Benchmark for C18H12Dy2O14 (P-1)

### Volume
| source | value | notes |
|---|---|---|
| r2SCAN+rVV10 | 10.61 Å³/atom | calculated |
| measured | 11.00 Å³/atom | 293 K, diffraction |